Computed values

formula; symmetry; system; observed; functional; remark; result
PdTeSe4; C2/m; -; -; DFT-PBEsol; -; N(E) within ~0.2 eV of EF 0.276 states/eV per atom
BiSeO; I4/mmm; -; -; DFT-PBEsol; -; "unit-cell edge length a 3.976 angstrom; length of lattice vector c 15.38 angstrom; ρ 8.304 g/cm³; mean nearest-neighbour (NN) spacing 2.354 angstrom"
ruthenium germanide (RuGe₂); Pnnm; -; -; DFT-PBEsol; -; lowest optical phonon frequency at Γ (imaginary shown as negative) -77.23 1/cm
lithium silver bismuth bromide (Li₂AgBiBr₆); R3; -; -; DFT-r2SCAN; -; "ρ 4.880 g/cm³; mean nearest-neighbour (NN) spacing 2.733 angstrom; unit-cell edge length a 7.035 angstrom; length of lattice vector c 19.30 angstrom; ⟨dNN⟩ (Br site, 4-fold coordination) 2.834 angstrom"
Hf₄CoMg intermetallic; P4/mmm; -; -; DFT-r2SCAN; -; "unit-cell edge length a 3.167 angstrom; length of lattice vector c 12.01 angstrom; ρ 10.99 g/cm³; mean nearest-neighbour (NN) spacing 2.930 angstrom; average bond length from Mg to its 12 closest atoms 3.194 angstrom"
Sc₄TiVNi₆ intermetallic; C2/m; at p = 15 GPa; -; BEEF-vdW; -; calculated energy gap 0.00 eV
Ni₃Sn₂Pb intermetallic; R32; -; -; DFT (LDA); -; average volume per atom 16.9 A^3/atom
Ba3Ti2SnO9; P-3m1; -; -; DFT-PBEsol; without LO-TO splitting; highest Γ-point phonon frequency 742 1/cm
NiAu₂ intermetallic; I4/mmm; -; -; LDA (VWN); doubtful: the average over energy may be far from the value at the Fermi level itself, and can even change the other way; "N(E) within ~0.2 eV of EF 0.904 states/eV per atom; Fermi-surface average of vF 3.405 10⁵ m/s"
CdPb2Sn2Te5; Imm2; -; -; DFT-r2SCAN; without LO-TO splitting; highest Γ-point phonon frequency 121 1/cm
antiperovskite Ca3SnO; Pm-3m; -4.5% uniaxial strain along [111], other dimensions held; -; r2SCAN+SOC; -; "strain energy per atom 20.06 meV/atom; axial stress under uniaxial loading (tensile positive) -6.799 GPa"
TeO₃; R-3c; -0.8% uniaxial strain parallel to [0001]; -; DFT-r2SCAN; -; avg. transverse strain εT 0.344 %
BaZrAs₂O₈; C2/m; -; -; DFT-PBEsol; -; enthalpy of formation -2.26 eV atom⁻¹
Ti6O; P-31m; -1% uniaxial strain along [11-20]; unstrained Ti6O (P-31m): volume 15.43 Å³/atom (diffraction); CHGNet 0.3.0 (machine-learned potential); -; average volume per atom 15.5 A^3/atom
SnAsS₃; R-3; -; -; optB88-vdW; -; conduction-band effective mass 0.40 m_0
Pt₄AgTi₄Cu intermetallic; Pmm2; -; -; BLYP; -; calculated energy gap 0.00 eV
Ta5Mo; Cmmm; -; -; DFT-r2SCAN; -; "N(E) within ~0.4 eV of EF 1.112 states/eV per atom; highest zone-center phonon frequency of the computed cell 194.2 1/cm"
ordered CuIn₀.₅Al₀.₅SeS; P1; -; -; DFT-PBEsol; -; "hole effective mass mh* harmonically averaged over directions 0.386 m_0; GH 28.00 GPa; E_VRH 74.69 GPa; highest zone-center phonon frequency of the computed cell 413.3 1/cm; Cu₂InAlS₄–Cu₂InAlSe₄ mixing energy (I-4 endmembers as reference) 2.543 meV/atom; Poisson's ratio (Voigt–Reuss–Hill average) 0.334"
ordered In₀.₂₅Al₀.₇₅N; Pmm2; -; -; r2SCAN+D3(BJ)-ATM; -; average volume per atom 11.5 A^3/atom
ordered Pd₄Sn₀.₅Ge₀.₅; C2/m; -; -; PBEsol+SOC; -; calculated energy gap 0.00 eV
Ba₂Rh intermetallic; Fm-3m; with the lattice vectors of Sr₂Rh; -; DFT-HSE06; -; lowest optical phonon frequency at Γ (imaginary shown as negative) 76.68 1/cm
BaCd3Te4; P4/mmm; on the lattice of BaCa3Te4; -; DFT-PBEsol; -; N(E) within ~0.2 eV of EF 0.463 states/eV per atom
ordered FrK₂I₂Br₀.₅Cl₀.₅; Cm; -; -; DFT-r2SCAN; -; "⟨ε∞⟩ 2.665; orientationally averaged refractive index in the long-wavelength limit 1.632"
bismuth tin antimonide (Bi₂Sn₃Sb₆); R3m; -; -; DFT-HSE06; -; enthalpy of formation 0.03 eV atom⁻¹